compound	space group	system	theory	remark	result	experiment
KAgCdS2	P2/c	-	r²SCAN+D4	-	m$_e$* 0.47 mₑ	-
ordered Sn$_{0.3}$Ge$_{0.1}$Si$_{0.6}$	R3m, rhombohedral	-	MS0	doubtful: it includes the strain energy of another functional's geometry	formation energy from the elements 0.2 eV atom⁻¹	-
Al$_3$As$_2$Ga$_3$Sb$_4$	P3m1, trigonal	-	DFT (PBEsol)	-	lowest optical-branch frequency at the BZ center (negative for an imaginary mode) 30.33 cm^-1; directionally averaged lattice thermal conductivity κ$_L$ at 300 K 21.64 W/(m K); phonon thermal conductivity κ$_{ph}$ in the plane normal to c at 300 K 24.50 W/(m K); average κ$_L$ at 300 K (isotopically pure) 21.96 W/(m K)	-
BeCd$_2$Te$_3$	Cmc2$_1$, orthorhombic	constrained to the BeHg$_2$Te$_3$ lattice	optB86b-vdW	-	computed smallest valence-to-conduction band gap at the same k-point 1.315 eV	-
Ta2Nb2CN3	Pmm2	-	DFT (PBEsol)	-	lowest optical-branch frequency at the BZ center (negative for an imaginary mode) 119.0 cm^-1; electron-phonon mass enhancement parameter λ 0.308; electron mean free path λ (300 K) 5.858 nm	-
HgZnSeS	Cc	+1.2% uniaxial strain along [010]	HSE06 hybrid DFT	-	computed smallest valence-to-conduction band gap at the same k-point 1.184 eV; total energy per atom referenced to zero strain 0.712 meV per atom; uniaxial normal stress (compression negative) 0.788 GPa	-
CsMgNaO$_2$	C2/c, monoclinic	-	MACE-MPA-0 (machine-learned potential)	-	B$_0$ 44 GPa	-
NbWCr2	Fm-3m	-	DFT-LDA	-	lowest optical-branch frequency at the BZ center (negative for an imaginary mode) 208.7 cm^-1	-
Pb5SnS2Te4	Pm	-3.6% biaxial strain in the (100) plane	r²SCAN+rVV10	-	cell volume per atom 30 Å^3/atom	-
O$_2$Si	C222$_1$, orthorhombic	[001] axis strained uniaxially by +1.5%	r2SCAN meta-GGA	without LO-TO splitting	ω$_{max}$(Γ) 1256 cm^-1	unstrained O2Si (rutile (stishovite), P42/mnm): highest zone-centre phonon 967 cm⁻¹ (Raman scattering)
MnCo5Ni2	I4/mmm	-	AM05	doubtful: it includes the strain energy of another functional's geometry	formation energy from the elements 0.0 eV atom⁻¹	-
Ag$_3$O$_4$P	I$\bar{4}$2m, tetragonal	-	M08-SO	-	computed band gap 4.6 eV	-
GeMgRb$_2$Te$_4$	I$\bar{4}$2m, tetragonal	biaxial ε$_∥$ = +0.8%, (100) plane	DFT (PBEsol)	doubtful	mean electronic dielectric constant ε$_∞$ 6.965; orientationally averaged refractive index in the long-wavelength limit 2.639	-
Br$_6$KSn$_2$Tl	R3, rhombohedral	-	SOGGA	-	formation energy from the elements -1.1 eV atom⁻¹	-
AsGa$_2$N	P$\bar{4}$m2, tetragonal	-	DFT-LDA	-	cell volume per atom 16 Å^3/atom	-
CrGe$_2$	I4/mmm, tetragonal	-	DFT-LDA	-	cell volume per atom 13 Å^3/atom	-
InMgZn$_6$	P$\bar{6}$m2, hexagonal	-	r²SCAN+rVV10	-	cell volume per atom 16 Å^3/atom	-
AgGaSiSe4	I-4	on the lattice of AgInSiSe4	RS-DDH	-	computed smallest valence-to-conduction band gap at the same k-point 2.655 eV	-
CdMg$_2$Te$_4$Zn	P3m1, trigonal	-	DFT (PBEsol)	-	m$_e$* 0.11 mₑ	-
Sr2AuAs	Fm-3m	-	HSE06 hybrid DFT	-	lowest optical-branch frequency at the BZ center (negative for an imaginary mode) 62.82 cm^-1	-
SiSn	R-3m	+0.5% uniaxial strain along [0001]	LAK	-	cell volume per atom 28 Å^3/atom	-
Au$_2$Ta	P6/mmm, hexagonal	-	HSE06 hybrid DFT	-	B$_0$ 207 GPa	-
HfTe	I4$_1$md, tetragonal	-	vdW-DF3-opt1	-	lowest optical-branch frequency at the BZ center (negative for an imaginary mode) 91.61 cm^-1	-
Mg$_2$ScSn	P4/mmm, tetragonal	pressurized to 4 GPa	DFT-LDA	without LO-TO splitting	ω$_{max}$(Γ) 303 cm^-1	-
NaO$_6$Pb$_2$Sc	R3, rhombohedral	biaxial ε$_∥$ = +1%, (10$\bar{1}$0) plane	DFT (PBEsol)	doubtful	mean electronic dielectric constant ε$_∞$ 6.465; orientationally averaged refractive index in the long-wavelength limit 2.542	-
Cd2SeS	P3m1	1 + 1 superlattice	DFT (PBEsol)	doubtful: two programs disagree under PBEsol	phonon thermal conductivity κ$_{ph}$ in the plane normal to c at 300 K 8.438 W/(m K)	-
AsGa$_3$InN$_3$	Pm, monoclinic	-	DFT (PBEsol)	-	formation energy from the elements -0.2 eV atom⁻¹	-
Cl$_6$KNa$_2$Y	R3, rhombohedral	-	HSE06 hybrid DFT	-	computed band gap 6.9 eV	-
F$_5$LiORb$_2$Zr	I4mm, tetragonal	-	r2SCAN meta-GGA	-	theoretical density 4.135 g cm⁻³; mean nearest-neighbour distance 2.209 angstrom; lattice parameter a 5.862 angstrom; c 8.881 angstrom; average distance from the Li site to its 6 nearest neighbors 2.215 angstrom	-
LaNiO$_4$	P$\bar{1}$, triclinic	[001] axis strained uniaxially by +2%	DFT (PBEsol)	-	cell volume per atom 13 Å^3/atom	-
SrAlGaB2O7	R3	+1.5% biaxial strain in the (0001) plane	HSE06 hybrid DFT	-	computed smallest valence-to-conduction band gap at the same k-point 6.062 eV; total energy per atom referenced to zero strain 3.731 meV per atom; mean in-plane normal stress in the tension-positive convention 2.783 GPa	-
Mg2Hg2S3Se	P3m1	on the lattice of Mg2Cd2S3Se	r2SCAN meta-GGA	-	lowest optical-branch frequency at the BZ center (negative for an imaginary mode) 20.97 cm^-1	-